Calculated properties

Task: estimate the PBEsol result for ZrTiSi2 (P21/m).
Answer: volume 16.0 Å³ per atom

Task: estimate the PBE result for YNbO4 (Imm2).
Answer: volume 22.2 Å³ per atom
Experiment gives YNbO4 (C2/c) a volume of 12.36 Å³/atom (diffraction).

Q: What does MACE-MPA-0 (machine-learned potential) give for the (111) surface of L12 AuCu3 (Pm-3m) (8.7 Å film)?
A: The surface energy is 0.99 J/m².

Task: estimate the PBEsol result for a (11-20)-oriented surface of NaBeAs (P63/mmc) (7.6 Å thick).
Answer: mean distance to the nearest neighbour 2.360 Å, distance between the film's outermost nuclei 6.076 Å and shortest distance between two atoms 2.056 Å

Task: estimate the PBE result for a (100)-oriented surface of LiLaVO4 (P4/nmm) (5.7 Å thick).
Answer: density of states within about 0.2 eV of the Fermi level 0.204 states/eV per atom and largest spin moment on one atom 0.660 μB

Q: What does r²SCAN give for HfNb8N9 (C2) (pair arrangement: intermediate)?
A: The shortest distance between the two Hf atoms is 4.106 Å.

Task: estimate the PBE result for Sn3CdZnSe5 (Cm).
Answer: density 5.901 g/cm³, mean distance to the nearest neighbour 2.745 Å, lattice constant a 13.73 Å, lattice constant b 4.081 Å, lattice constant c 10.38 Å and β of the conventional cell 116.0 °

Q: What does SevenNet-0+D3(BJ) (machine-learned potential) give for a sheet of InGaSSe (R3m) (2 layers)?
A: The cleavage energy is 0.30 J/m².

Q: What does PBEsol give for a film, in (001) orientation, of CoPt (thickness ≈ 9 Å, indexed as {311} in the underlying cubic cell, Pd substituted for the outermost Pt)?
A: The net magnetic moment is 1.13 μB per atom.

Q: What does PBEsol give for Ga_Si (next to 4 C) in Si4C3Ge (Amm2) (on 1 of 16 sublattice sites)?
A: The lattice constant a is 3.172 Å, the lattice constant b is 6.703 Å, the lattice constant c is 9.535 Å, the mean distance from the doped site to its 4 nearest neighbours is 2.145 Å and the change in volume per atom is 1.233 %.

Q: What does AM05 give for P_C in TaHf5CN5 (P3m1) (on 1 of 4 sublattice sites) (remark: doubtful: the cells may differ in a second way, such as a distortion that only some of them made, so their differences needn't come from the stated change)?
A: The density of states within about 0.4 eV of the Fermi level is 0.280 states/eV per atom.

Q: What does PBE+D3 give for Cd_In (site 1 of 4) in In2GaN3 (P3m1) (6.25% Cd-doped)?
A: The calculated gap between filled and empty levels is 0.000 eV.